First-principles data

Pb2CdI6 in P-31m (-2.25% biaxial strain in the (0001) plane) was studied in DFT (LDA), where its mean atomic volume equals 36.9 Å³ per atom.
Within WC, Zr$_2$HfC$_3$ in P3m1 is found to have a mean atomic volume of 16.0 Å³ per atom.
Within r²SCAN+rVV10, CuLa$_2$ in I4/mcm is found to have a mean atomic volume of 28.0 Å³ per atom.
Y$_3$MgO in Pm-3m was studied in PET-OMAD-S (machine-learned potential), where its mean atomic volume equals 21.7 Å³ per atom.
Within DFT (LDA), In2PbF4 in I4/mmm is found to have a mean atomic volume of 17.4 Å³ per atom.
Within DFT (LDA), Ca$_2$SrO$_3$ in Immm is found to have a mean atomic volume of 15.0 Å³ per atom.
Cu$_3$BaO$_4$ in Cmmm (under uniaxial strain of +1.5% in the [001] direction) was studied in BEEF-vdW, where its mean atomic volume equals 16.0 Å³ per atom. As measured, unstrained Cu3BaO4 (Cmmm) has a volume of 14.80 Å³/atom (diffraction).
Within DFT (r2SCAN), Zn$_2$BeSeTe$_2$ in Imm2 is found to have a mean atomic volume of 24.5 Å³ per atom.
Within hybrid DFT (HSE06), SnCoLa$_3$ in Pm-3m is found to have a mean atomic volume of 29.4 Å³ per atom.
YLiS$_2$ in I4$_1$/amd was studied in optB88-vdW, where its mean atomic volume equals 20.5 Å³ per atom.
AlAgZr in P-6m2 (under uniaxial strain of +0.75% in the [0001] direction) was studied in LAK, where its mean atomic volume equals 19.5 Å³ per atom.
Within DFT (LDA), ScAgS$_2$ in P3m1 is found to have a mean atomic volume of 19.4 Å³ per atom.
PbPdBaSi$_2$ in I4mm was studied in SevenNet-l3i5 (machine-learned potential), where its mean atomic volume equals 23.7 Å³ per atom.
Within hybrid DFT (HSE06), gupeiite (Fe$_3$Si) (remark: doubtful) is found to have a mean atomic volume of 12.0 Å³ per atom. Experimentally, Fe3Si (Fm-3m) has a volume of 11.24 Å³/atom (diffraction).
Within PET-OMat-S (machine-learned potential), Sn$_3$AgBa in I4mm is found to have a mean atomic volume of 29.8 Å³ per atom.
WSeTe in C2/m was studied in HSE06+D3(BJ), where its mean atomic volume equals 21.7 Å³ per atom.
ordered Hf$_{0.5}$Zr$_{0.5}$Au in Pmmm was studied in PET-OMAD-S (machine-learned potential), where its mean atomic volume equals 18.7 Å³ per atom.
AuSc in P4/nmm was studied in DFT (r2SCAN), where its mean atomic volume equals 20.4 Å³ per atom. As measured, AuSc (Pm-3m) has a volume of 19.14 Å³/atom (diffraction).
Sn$_7$Ge$_4$Si in P3m1 (+0.8% equibiaxial strain in (0001)) was studied in DFT (PBEsol), where its mean atomic volume equals 29.8 Å³ per atom.
ordered Ba$_{1.25}$Sr$_{0.75}$Au in Cm was studied in DFT (r2SCAN), where its mean atomic volume equals 47.5 Å³ per atom.
Al$_3$YO$_6$ in R3 (under uniaxial strain of +1.5% in the [0001] direction) was studied in hybrid DFT (HSE06), where its mean atomic volume equals 9.7 Å³ per atom.
NbAlO$_4$ in I4$_1$md was studied in SOGGA, where its mean atomic volume equals 10.2 Å³ per atom.
Within PET-OMat-S (machine-learned potential), Al$_2$NiHf$_6$ in P-62m is found to have a mean atomic volume of 19.6 Å³ per atom.
Within r²SCAN+SOC, InPtZr$_6$ in Pm-3 is found to have a mean atomic volume of 21.2 Å³ per atom.